At the HSE06 level, V6O11 (space group P-1) shows a theoretical least direct gap of 1.25 eV, a density of 4.69 g/cm³ and an energy above competing phases of 21 meV/atom.
At the r²SCAN level, ZrMn₆Sn₆ (space group P6/mmm) shows a largest atomic moment of 3.63 μB, a magnetisation of 0.00 T, a size of the spin polarisation at Fermi level of 0.00 % and a lead of parallel spins over the best other order of -25 meV per magnetic atom. When ZrMn6Sn6 (P6/mmm) is measured, the ordered moment is 2.11 μB (powder, for Mn, 2 K, neutron diffraction).
At the r²SCAN level, Zr2ZnAs (space group P21/m) shows a net moment of 0.0 μB/atom.
At the HSE06+D3 level, LiGe₃SbTe₅ (space group R3m) shows a theoretical least direct gap of 0.82 eV, a density of 6.38 g/cm³ and an energy above competing phases of 14 meV/atom.
According to the RPA on formation and cohesion (on r2SCAN's orbitals), Ba2HOI (space group P3m1) has a formation energy by the RPA of -1.98 eV per atom and a cohesive energy by the RPA of 3.89 eV per atom.
According to r²SCAN, a (1 1 1) slab of Ti₂Ge₃ (space group Cmce) has a work function of 4.5 eV.
At the r2SCAN+U level, CaMnGe₂O₆ (space group C2/c) shows a largest atomic moment of 4.21 μB, a magnetisation of 0.00 T and a lead of parallel spins over the best other order of -8 meV per magnetic atom. As measured, it has an ordered moment of 4.1 μB (for Mn, 1.4 K).
At the HSE06 level, SnTe (space group R3m) shows a theoretical band gap of 0.3 eV. Experiment gives SnTe (NaCl type, Fm-3m) a band gap of 0.3 eV.
At the r2SCAN+U+rVV10 level, CuCr₂O₄ (space group I4₁/amd) shows a volume of 10 Å³/atom. Experiment gives it a volume of 10.13 Å³/atom (295 K, diffraction).
At the r²SCAN level, Ta3Mo2Os (space group Cmmm) shows a shear modulus of 124 GPa and a Young's modulus of 321 GPa.
According to r2SCAN+U, LiLa₄NiO₈ (space group Cmmm) has a bulk modulus of 148 GPa.
At the DD-RSH-CAM with spin-orbit coupling level, La3ScO6 (space group R-3) shows a theoretical band gap of 6.9 eV.
According to r2SCAN+U, LiV₃O₃F₇ (space group P1) (remark: the magnetic order is undecided) has a largest atomic moment of 0.82 μB, a magnetisation of 0.00 T and a lead of parallel spins over the best other order of -2.9 meV per magnetic atom.
According to HSE06, wurtzite LiCl has a theoretical band gap of 7.3 eV. In experiments on LiCl (rock-salt, Fm-3m), the band gap is 9.5 eV (approximate).
According to r²SCAN, CaLaC (space group C2/m) has an energy of formation of -0.2 eV/atom.
According to r²SCAN, a (1 0 0) slab of half-Heusler ScAuSn (space group F4̄3m) has a work function of 3.9 eV.